HSE06 hybrid DFT predicts that NaLi$_5$LaSb$_3$ (R3m) has a computed bandgap energy of 0.6 eV.
r2SCAN+U gives BaCu$_2$O$_4$ (Fmmm) a bulk modulus B of 68 GPa.
r2SCAN meta-GGA gives Ti$_{10}$Ge$_5$N$_{18}$ (Cm) a mean atomic volume of 11 A^3/atom.
r2SCAN meta-GGA gives CuTcO$_4$ (I4$_1$/a) a density of 4.73 g cm⁻³, an energy above the convex hull of competing phases of 57 meV/atom and an E$_{coh}$ of 4.82 eV/atom.
r2SCAN meta-GGA gives a (10$\bar{1}$1)-oriented Dy$_3$(SeO$_3$)$_4$F surface (P6$_3$mc) (remark: may be polar) a specific surface energy of 0.6 J/m^2.
r2SCAN meta-GGA predicts that BaUPt2 (Pmmn) has a modulus of rigidity of 21 GPa and a Young's modulus (Y) of 54 GPa.
r2SCAN+rVV10 predicts that a (201)-oriented Ni$_3$P surface (Pnma) (nonmagnetic calculation) has a specific surface energy of 2.2 J/m^2.
r2SCAN meta-GGA gives hexagonal GdInO$_3$ a modulus of rigidity of 62 GPa and a Young's modulus (Y) of 163 GPa.
r2SCAN meta-GGA gives Fe$_2$PtSi (F$\bar{4}$3m) a density of 10.94 g cm⁻³, an energy above the convex hull of competing phases of 88 meV/atom, an E$_{coh}$ of 5.23 eV/atom and a density of states at the Fermi level of 0.36 per eV per atom.
r2SCAN+rVV10 gives Li$_6$GeTe (I4$_1$/amd) a net spin moment of 0.0 μB per atom.
r2SCAN meta-GGA predicts that filled skutterudite LaRu$_4$As$_{12}$ (Im$\bar{3}$) has a net spin moment of 0.0 μB per atom.
Measurements on CuSCN (rhombohedral beta-CuSCN, R3m) find a smallest direct gap of 3.84 eV (film, UV-vis absorption). HSE06 hybrid DFT gives CuSCN (P63mc) a computed smallest valence-to-conduction band separation at the same k-point of 3.64 eV.